Calculated properties

RuTiLaO6 (space group P312, #149) by r²SCAN -> net moment per magnetic atom with spins free to turn 0.00 μB
Ni2Zr5Th (space group P21/m, #11) by r²SCAN -> shear modulus 29 GPa, Young's modulus 78 GPa
Cr4Pd (space group I4/m), (310) surface by r²SCAN+rVV10 -> work function 4.03 eV
W3Bi17O33 (space group P1, #1) by r²SCAN+U -> density 9.01 g/cm³, energy above competing phases 53 meV/atom
TlPb2BiO4 (space group Pmn21) by r²SCAN+rVV10 -> bulk modulus 27 GPa
NbBiO4 (space group P63, #173) by r²SCAN -> volume 18.5 Å³/atom; vs measured: NbBiO4 (P-1): volume = 13.55 Å³/atom (diffraction)
CuAgSF6 (space group P1, #1) by r²SCAN+rVV10 -> largest atomic moment 0.75 μB, magnetisation 0.00 T, lead of parallel spins over the best other order -33 meV per magnetic atom
La3BaO3 (space group C2, #5) by r²SCAN -> net magnetic moment 0.01 μB/atom
Sc2Br3 (space group C2/m), no spin by r²SCAN+D4 -> formation energy -1.63 eV/atom
Bi3Ni3Ti2 (space group P3m1, #156) by r²SCAN+rVV10 -> volume 20.0 Å³/atom
Y6Ni2Ag (space group Immm) by r²SCAN -> bulk modulus 59 GPa
Th3ScP2O3N (space group P3m1, #156) by AFQMC on the volume (with the RPA's size correction) -> volume by AFQMC 17.96 Å³ per atom, correction by AFQMC to the volume -0.1 %, bulk modulus by AFQMC 142 GPa